SiGe (P-6m2)
functional: GFN1-xTB (tight binding)
remark: without LO-TO splitting
highest-frequency Γ mode without LO–TO splitting: 435 1/cm
expt.: Si0.5Ge0.5 (diamond-type random alloy, Fd-3m): highest zone-centre phonon 490 cm⁻¹ (film, 300 K, Raman scattering)